DFT results

Within DFT-PBEsol, the (010) surface of TiNiS2 (Imm2) (11.2 Å film) is found to have a work function of 5.12 eV. Within DFT-PBEsol, the (110) half-Heusler NiSiTi surface (d_slab = 9.8 Å) is found to have a work function of 4.15 eV. A sheet of HfSTe (P3m1) (4 layers) was studied in DFT-PBE (remark: doubtful), where its work function equals 4.92 eV. A two-dimensional (2D) nanosheet of HfS2Te (P2_1/m, #11) (number of layers: 2) was studied in PBE+D3(BJ), where its work function equals 4.59 eV. A two-dimensional (2D) nanosheet of graphite (C) (P6_3/mmc, #194) (number of layers: 2) was studied in DFT (LDA), where its work function equals 4.58 eV. Measurements on C (graphene, P63/mmc) find a work function of 4.6 eV (monolayer). the (110) CoMnScTa surface (P4mm, #99) (d_slab = 4.3 Å) was studied in DFT-r2SCAN (remark: doubtful), where its work function equals 3.75 eV. the (10-11) As3P surface (R-3m, #166) (d_slab = 21.7 Å) was studied in DFT-PBEsol, where its work function equals 4.45 eV. A (110)-oriented surface of beta-brass (CuZn) (Pm-3m, #221) (d_slab = 6.2 Å) was studied in DFT-PBE, where its work function equals 4.49 eV.